Simulation summary

We ran DFT-PBE on rutile GeO2 (space group P42/mnm) (+2.25% shear strain between [100] and [001]) (remark: without LO-TO splitting) and found that its top zone-centre optical mode is 787 cm^-1. Experimentally, unstrained GeO2 (rutile, P42/mnm) has a highest zone-centre phonon of 870 cm⁻¹ (single crystal, nonpolarized backscattering Raman).
When BaPt2S3 (space group P41212) (+1.6% biaxial strain in the (001) plane) is calculated with DFT-PBE, the energy relative to the unstrained structure is 3.204 meV per atom and the half-trace of the in-plane stress tensor (compression negative) is 1.414 GPa.
When GeSSe (space group C2) is calculated with DFT-PBEsol, the formation energy is -0.19 eV atom⁻¹.
When RbYCdN2 (space group Ima2) is calculated with PET-MAD-S 1.6 (machine-learned potential), the highest zone-center phonon frequency of the computed cell is 552.8 cm^-1 and the energy relative to the P-4m2 ordering is 88.96 meV per atom.